Simulation summary

Crystal	Symmetry	Case	experiment	Theory	Remark	Result
Al4FeMnMo6C4	Cm	uniaxially strained by +1.6% along [010]	-	DFT-r2SCAN	-	density of electronic states g(E) within roughly 0.4 eV on either side of the Fermi level 0.455 states/eV per atom; electron spin polarization in an energy window around EF -17.59 %; maximum local spin moment 2.261 μ_B; total energy per atom referenced to zero strain 2.774 meV per atom; uniaxial stress (tension positive) 4.227 GPa
C22H24S2	P-1	at 0.5 gigapascals	-	r2SCAN+D3(BJ)	doubtful	mh* (harmonic average over directions) 2.735 mₑ
Zr3As4	I-43d	-	-	DFT-r2SCAN	-	theoretical density 6.988 g/cm^3; average nearest-neighbor distance 2.788 Å; lattice parameter a 8.168 Å; average nearest-neighbor distance at the 9-coordinate As site 2.911 Å
NbTaC2	P-6m2	at 10 gigapascals	-	optB88-vdW	-	density of electronic states g(E) within roughly 0.2 eV on either side of the Fermi level 0.389 states/eV per atom; ⟨vF⟩ 4.541 10⁵ m/s
In5Y3	Cmmm	-	-	MACE-MPA-0 (machine-learned potential)	-	Hill-averaged shear modulus GH 23.84 GPa; Hill-averaged Young's modulus 61.87 GPa; Poisson's ratio (Voigt–Reuss–Hill average) 0.298; longitudinal wave velocity of the polycrystalline aggregate 3.528 km s⁻¹; polycrystalline shear wave velocity 1.894 km s⁻¹; θD from elastic constants 211.8 K
Ni2CaSb2O4Se2	I4/mmm	uniaxially strained by +2.4% along [110]	-	r2SCAN+rVV10	-	avg. transverse strain εT -0.586 %
CuV	P4/mmm	with the lattice vectors of VRh	-	M06-SX	-	calculated VBM–CBM gap 0.00 eV
PtPd2Cu9	P4/mmm	-1% uniaxial strain along [100]	-	DFT-PBEsol	-	calculated VBM–CBM gap 0.00 eV
Al2Fe5Cr	I4/mmm	uniaxially strained by +1.2% along [001]	-	DFT-r2SCAN	doubtful: it relaxed to a cell whose proportions differ from the given one's by over 8%	density of electronic states g(E) within roughly 0.2 eV on either side of the Fermi level 0.587 states/eV per atom; electron spin polarization in an energy window around EF -6.59 %; maximum local spin moment 2.744 μ_B; orbital magnetic moment μL of the most magnetic species 0.052 μ_B; total energy per atom referenced to zero strain 2.733 meV per atom; uniaxial stress (tension positive) 3.475 GPa
Ir2FeAg	Fm-3m	-	-	DFT (LDA)	-	density of electronic states g(E) within roughly 0.2 eV on either side of the Fermi level 1.013 states/eV per atom; ⟨vF⟩ 3.023 10⁵ m/s; electron spin polarization in an energy window around EF 62.40 %; maximum local spin moment 2.785 μ_B
cubic spinel Mn2MgO4	Fd-3m	-	-	DFT (LDA)	-	density of electronic states g(E) within roughly 0.4 eV on either side of the Fermi level 0.861 states/eV per atom; electron spin polarization in an energy window around EF -40.84 %; maximum local spin moment 2.101 μ_B
Ag2BaNb2O7	I4/mmm	-	-	MACE-MPA-0 (machine-learned potential)	-	lowest optical-branch frequency at the BZ center (negative for an imaginary mode) -180.2 1/cm
Sc2SSe2	R3m	-	-	DFT (LDA)	-	mh* (harmonic average over directions) 0.787 mₑ
Ta2GaScO8	Cm	-	-	DFT-PBEsol	-	conduction-band effective mass 1.08 mₑ
AlGaN2	Pca21	-	-	PBE0	-	calculated lowest direct bandgap 5.097 eV
Mo2TiWS8	Imm2	uniaxially strained by +0.8% along [001]	-	r2SCAN+D3(BJ)	-	lattice parameter a 3.188 Å; b 24.34 Å; unit-cell edge length c 5.625 Å; theoretical density 5.174 g/cm^3; average nearest-neighbor distance 2.400 Å; shortest Mo nearest-neighbour distance 2.405 Å
Ge6H18F2N2Pd	C2/m	-	-	mBEEF	doubtful: it includes the strain energy of another functional's geometry	formation energy -0.17 eV/atom
TiFe4In	F-43m	-	-	DFT-r2SCAN	doubtful	formation energy -0.10 eV/atom
CuAu-type IrNb	-	uniaxially strained by +1% along [001]	unstrained IrNb (P4/mmm): volume = 15.65 Å³/atom (diffraction)	DFT-PBEsol	-	mean atomic volume 15.6 Å³ per atom
La2In2SeS5	Cm	-	-	r2SCAN+D3(BJ)	-	calculated lowest direct bandgap 0.837 eV
TiMoCo	P3m1	-	-	DFT-PBEsol	-	mean atomic volume 13.9 Å³ per atom
Ag2Au6Mn	C2/m	+1.2% (100) biaxial strain	-	DFT-PBEsol	-	total magnetic moment per atom 0.47 μ_B/atom
Ag2CuAu9	Cmmm	at 8 gigapascals	-	vdW-DF-C09	-	calculated VBM–CBM gap 0.00 eV
ZnBa3O4	Amm2	-	-	DFT-PBEsol	-	calculated VBM–CBM gap 1.44 eV
Cd5FeY	P4/mmm	-	-	DFT-PBEsol	not the ground state	lattice parameter a 4.628 Å; unit-cell edge length c 7.008 Å; theoretical density 7.820 g/cm^3; average nearest-neighbor distance 2.828 Å; shortest Cd nearest-neighbour distance 2.713 Å; distance from Cd to its farthest first-shell neighbor 3.272 Å
Cd3V	Pm-3m	uniaxially strained by -1.5% along [110]	-	BEEF-vdW	not the ground state	total magnetic moment per atom 0.75 μ_B/atom
Hg5S2Te3	I-4m2	-	-	Stillinger-Weber (force field)	-	K0 50 GPa
PtPd5	P-62m	-	-	DFT-PBEsol	-	C33 316.5 GPa; C44 34.38 GPa; Poisson's ratio (Voigt–Reuss–Hill average) 0.394; longitudinal wave velocity of the polycrystalline aggregate 4.532 km s⁻¹; polycrystalline shear wave velocity 1.894 km s⁻¹; θD from elastic constants 260.5 K
HfZr3Se2Te6	P2/m	-	-	DFT (LDA)	-	density of electronic states g(E) within roughly 0.4 eV on either side of the Fermi level 0.287 states/eV per atom
Cd4S3Te	Pm	-	-	PET-OMat-S (machine-learned potential)	-	formation energy -0.57 eV/atom
GeC	P63/mmc	-3.6% strain along the [0001] axis, no transverse cell relaxation	-	DFT (LDA)	without LO-TO splitting	highest Γ-point phonon frequency 895 1/cm
GaCuY	C2/m	with the lattice vectors of YAgGa	-	DFT-PBEsol	-	K0 54 GPa